NiTeO$_{4}$ (space group P2$_{1}$/c, #14) by r²SCAN+rVV10 => theoretical density 6.39 g/cm3, decomposition energy ΔE$_{d}$ (compound minus competing phases) -54 meV atom⁻¹, crystal binding energy relative to isolated atoms 4.32 eV per atom
NaLi2BN2 (space group I4mm) by r2SCAN => theoretical density 1.98 g/cm3, decomposition energy ΔE$_{d}$ (compound minus competing phases) 9 meV atom⁻¹
NbCsB$_{2}$O$_{6}$ (space group Cm, #8) by optB86b-vdW => volume 14.8 Å^3/atom [observed: NbCsB2O6 (Pmn21): volume = 14.58 Å³/atom (diffraction)]
VAg$_{4}$O$_{4}$ (space group I-4, #82) by r²SCAN+rVV10 => net magnetization 0.00 μB/atom